{"formula": "Sr2PbO4-type Cd2SnO4", "expt.": "volume = 12.51 Å³/atom (diffraction)", "xc": "DFT-LDA", "average volume per atom [Å^3/atom]": 12.2}
{"formula": "β-MgMoO4", "expt.": "volume = 13.23 Å³/atom (293 K, diffraction)", "xc": "MS2", "average volume per atom [Å^3/atom]": 13.3}